Simulation summary

compound & symmetry & case & functional & remark & calculated band gap [eV] & experiment \\
\hline
monoclinic ordered In$_{2}$SSe$_{1.5}$Te$_{0.5}$ & Pm, monoclinic & at a pressure of 4.5 GPa & HSE06+D3(BJ) & - & 0.3 & - \\
monoclinic Sr$_{2}$Ge$_{3}$Se$_{8}$ & C2/m, monoclinic & - & HSEsol & - & 0.4 & - \\
monoclinic LuAgSSe & C2/m, monoclinic & - & AM05 & - & 1.7 & - \\
rhombohedral Ge$_{2}$SiC & R$\bar{3}$m, rhombohedral & at a pressure of 2 GPa & HSE06 & - & 0.0 & - \\
trigonal SnGeTe$_{3}$ & P$\bar{3}$1m, trigonal & -3% equibiaxial strain in (0001) & r²SCAN+rVV10 & - & 0.0 & - \\
Sc2CdGa2 & P4/mbm & - & HSE06 & doubtful: it relaxed to a cell whose proportions differ from the given one's by over 8% & 0.0 & - \\
Ga4Al3NAs6 & R3m & on the lattice of Ga4Al3NP6 & HSE06 & - & 0.7 & - \\
trigonal SnWS$_{2}$Se$_{2}$ & P$\bar{3}$m1, trigonal & - & HSEsol & - & 0.0 & - \\
monoclinic ZrMo$_{2}$Se$_{8}$ & C2/m, monoclinic & - & HSE06+D3(BJ) & - & 0.0 & - \\
monoclinic CrGaSe$_{3}$ & P2$_{1}$/m, monoclinic & without spin polarization & rev-vdW-DF2 & - & 0.0 & - \\
tetragonal V$_{6}$MoFe & P4/mmm, tetragonal & +1.6% equibiaxial strain in (001) & r2SCAN & - & 0.0 & - \\
cubic TiBi & P2$_{1}$3, cubic & - & HSE12 & - & 0.0 & - \\
Cs2Lu2Bi2S & I4/mmm & +0.8% uniaxial strain along [100] & HSE06 & - & 0.0 & - \\
monoclinic Cu$_{4}$NiSi$_{2}$S$_{7}$ & C2, monoclinic & at a pressure of 1.5 GPa & r2SCAN & - & 0.0 & - \\
tetragonal Pt$_{2}$Cu$_{3}$Al$_{5}$ & P4/mmm, tetragonal & ε_[110] = +3.6%, uniaxial & MS2 & - & 0.0 & - \\
monoclinic GdY$_{3}$Al$_{4}$O$_{12}$ & Pm, monoclinic & using the GdY$_{3}$Sc$_{4}$O$_{12}$ cell parameters & HISS & - & 7.1 & - \\
BaZrPd2Sb2 & P-3m1 & +3% biaxial strain in the (0001) plane, other dimensions held & MS-PBEl & - & 0.0 & - \\
orthorhombic Ba$_{2}$Pd$_{3}$O$_{5}$ & Cmmm, orthorhombic & at a pressure of 15 GPa & HSE06 & doubtful & 0.7 & - \\
rhombohedral Nb$_{7}$Ni$_{6}$ & R$\bar{3}$m, rhombohedral & - & r2SCAN & - & 0.0 & - \\
trigonal ordered NbReS$_{2.5}$Te$_{1.5}$ & P3m1, trigonal & biaxially strained by +2% in the (0001) plane, cell otherwise fixed & HSE06+D3(BJ) & - & 0.0 & - \\
triclinic TlC$_{4}$O$_{2}$F$_{2}$ & P$\bar{1}$, triclinic & ε_[010] = +1.5%, uniaxial & rSCAN & - & 3.1 & - \\
SrCa2Tl4O9 & R32 & - & HSE06 & - & 1.2 & - \\
tetragonal Zr$_{3}$W$_{2}$ & I4/mmm, tetragonal & ε_[001] = -0.8%, uniaxial & r²SCAN+SOC & - & 0.0 & - \\
ZrNbCu2Sn4 & Cm & - & HSE06 & - & 0.0 & - \\
tetragonal RuIn$_{3}$ & P4$_{2}$/mnm, tetragonal & - & LDA & - & 0.2 & - \\
monoclinic PbGe$_{2}$Cl$_{6}$ & C2/m, monoclinic & ε_[100] = -2%, uniaxial & PBE0 & - & 4.4 & - \\
trigonal Pb$_{2}$BO$_{3}$Br & P321, trigonal & - & WC & - & 3.2 & band gap = 3.33 eV (UV absorption edge) \\
monoclinic Ag$_{2}$HgGeSe$_{2}$Te$_{2}$ & C2, monoclinic & - & evGW@r²SCAN & - & 0.5 & - \\
MgZn6S7 & R3m & - & HSE06 & - & 3.4 & - \\
AgAlTe2 & I-42d & +3% biaxial strain in the (100) plane & HSE06 & - & 2.0 & unstrained AgAlTe2 (I-42d): band gap = 2.27 eV \\
trigonal RbNaRuF$_{6}$ & P312, trigonal & - & vdW-DF2 & - & 0.0 & - \\
monoclinic C$_{7}$H$_{8}$N$_{4}$Te & P2$_{1}$, monoclinic & biaxially strained by -3% in the (010) plane, cell otherwise fixed & vdW-DF & - & 1.6 & - \\